How well do first-principles methods describe Cs3Mo2Br9 (P63/mmc)?

### Volume
| source | value | notes |
|---|---|---|
| lab | 33.06 Å³/atom | diffraction |
| lab | 33.18 Å³/atom | diffraction |
| r2SCAN+rVV10 | 32.75 Å³/atom | calculated |
| r2SCAN+U+rVV10 | 33.52 Å³/atom | calculated |